Calculated properties

With PET-OMAD-S (machine-learned potential), we obtain for Ba$_{4}$N$_{2}$S [Fd$\bar{3}$m, #227] (remark: without LO-TO splitting) a top optical phonon of 345 cm⁻¹.

With PET-MAD-S 1.6 (machine-learned potential), we obtain for AgBi2F8 [C2/m] (remark: without LO-TO splitting) a top optical phonon of 389 cm⁻¹.

Calculations on Sc$_{2}$Cu$_{2}$Al$_{2}$InSn [Cmmm, #65] with PET-MAD-S 1.6 (machine-learned potential) (remark: without LO-TO splitting) yield a top optical phonon of 320 cm⁻¹.

With GAM, we obtain for InSbSe$_{2}$ [P4/mmm, #123] (remark: without LO-TO splitting) a top optical phonon of 113 cm⁻¹.

With PET-MAD-S 1.6 (machine-learned potential), we obtain for Ba$_{3}$ZnAlSn$_{2}$ [Imm2, #44] (remark: without LO-TO splitting) a top optical phonon of 267 cm⁻¹.

Calculations on RuCoCuAl [P4mm, #99] with PBEsol (remark: without LO-TO splitting) yield a top optical phonon of 322 cm⁻¹.

Calculations on C$_{2}$H$_{4}$N$_{4}$ [P2$_{1}$/c, #14] with rVV10 (remark: without LO-TO splitting) yield a top optical phonon of 3219 cm⁻¹.

With PET-MAD-S 1.6+D3(BJ) (machine-learned potential), we obtain for CsRbAu$_{2}$SSe [Amm2, #38] (remark: without LO-TO splitting) a top optical phonon of 335 cm⁻¹.

Calculations on S$_{2}$As$_{2}$O$_{9}$ [P2$_{1}$/c, #14] (at 2 GPa) with r²SCAN+D3(BJ) (remark: without LO-TO splitting) yield a top optical phonon of 1305 cm⁻¹.

Calculations on Pd$_{4}$AgGa [Cmmm, #65] with HSE06 (remark: without LO-TO splitting) yield a top optical phonon of 221 cm⁻¹.

With HSE06, we obtain for FeGa2Al6 [P-62m] (remark: without LO-TO splitting) a top optical phonon of 324 cm⁻¹.

With PET-OMat-S+D3(BJ) (machine-learned potential), we obtain for C$_{5}$H$_{9}$NO$_{3}$S [P1, #1] (at 4.5 GPa) (remark: without LO-TO splitting) a top optical phonon of 3301 cm⁻¹. In experiments on C5H9NO3S (P1) at ambient pressure, the highest zone-centre phonon is 3390 cm⁻¹ (FTIR).

With HSE06, we obtain for LaPdAs [I4$_{1}$md, #109] (remark: without LO-TO splitting) a top optical phonon of 232 cm⁻¹.

Calculations on AgBiTe$_{2}$ (silver bismuth ditelluride) [R3m, #160] with optPBE-vdW (remark: without LO-TO splitting) yield a top optical phonon of 142 cm⁻¹.

Calculations on Ag$_{8}$Cu [C2/m, #12] with PET-OMat-S (machine-learned potential) (remark: without LO-TO splitting) yield a top optical phonon of 176 cm⁻¹.

Calculations on C$_{12}$H$_{4}$I$_{4}$O$_{2}$S$_{4}$ [P$\bar{1}$, #2] (at 4.5 GPa) with rVV10 (remark: without LO-TO splitting) yield a top optical phonon of 3178 cm⁻¹.

With SevenNet-0 (machine-learned potential), we obtain for Au4Ag5 [I4/mmm] (remark: without LO-TO splitting) a top optical phonon of 120 cm⁻¹.

Calculations on tetragonal CsO2 [I4/mmm] with PBEsol (remark: without LO-TO splitting) yield a top optical phonon of 1189 cm⁻¹. As measured, it has a highest zone-centre phonon of 1136 cm⁻¹ (single crystal, Raman).

With PBEsol, we obtain for Pd$_{5}$Ni$_{7}$ [Cmmm, #65] (remark: without LO-TO splitting) a top optical phonon of 284 cm⁻¹.

With PET-OMAD-S (machine-learned potential), we obtain for Zr$_{2}$TiC$_{2}$ [P4/mbm, #127] (remark: without LO-TO splitting) a top optical phonon of 602 cm⁻¹.

Calculations on Lu$_{3}$In$_{5}$ [Cmmm, #65] with HSE06 (remark: without LO-TO splitting) yield a top optical phonon of 145 cm⁻¹.

With PET-MAD-S 1.6 (machine-learned potential), we obtain for Cs$_{2}$PbF$_{2}$Cl$_{4}$ [I4/mmm, #139] (remark: without LO-TO splitting) a top optical phonon of 449 cm⁻¹.

With PET-OMat-S (machine-learned potential), we obtain for Ta2MnRu3 [P4/mmm] (remark: without LO-TO splitting) a top optical phonon of 241 cm⁻¹.

Calculations on Co$_{4}$PtNi$_{4}$ [I4/mmm, #139] with EAM (force field) (remark: without LO-TO splitting) yield a top optical phonon of 282 cm⁻¹.

With PBEsol, we obtain for Ba3ZnP2O [P4/mmm] (remark: without LO-TO splitting) a top optical phonon of 429 cm⁻¹.

Calculations on Co$_{3}$AgSn$_{3}$ [Cm, #8] with PET-OMat-S (machine-learned potential) (remark: without LO-TO splitting) yield a top optical phonon of 248 cm⁻¹.

Calculations on V$_{2}$In [Cmcm, #63] with PET-MAD-S 1.6 (machine-learned potential) (remark: without LO-TO splitting) yield a top optical phonon of 300 cm⁻¹.

With MACE-MPA-0 (machine-learned potential), we obtain for FeNiAs [P$\bar{6}$2m, #189] (remark: not the ground state; without LO-TO splitting) a top optical phonon of 268 cm⁻¹.

Calculations on Li$_{4}$MnVAs$_{3}$O$_{12}$ [P1, #1] with PET-OMat-S (machine-learned potential) (remark: without LO-TO splitting) yield a top optical phonon of 926 cm⁻¹.

With rVV10, we obtain for C$_{28}$H$_{18}$N$_{2}$O$_{2}$ [P2$_{1}$/c, #14] (at 1.5 GPa) (remark: without LO-TO splitting) a top optical phonon of 3408 cm⁻¹. When C28H18N2O2 (P21/c) at ambient pressure is measured, the highest zone-centre phonon is 3376 cm⁻¹ (powder, infrared absorption in KBr).

With PBEsol, we obtain for AgCd$_{2}$InSe$_{4}$ [I$\bar{4}$2m, #121] (remark: without LO-TO splitting) a top optical phonon of 202 cm⁻¹.

Calculations on antiperovskite Ba$_{3}$SnO [Pm$\bar{3}$m, #221] (+3% uniaxial strain along [001], other dimensions held) with r²SCAN (remark: doubtful: differences from other cells or methods may come from unequal k-meshes, smearings or other settings; without LO-TO splitting) yield a top optical phonon of 170 cm⁻¹.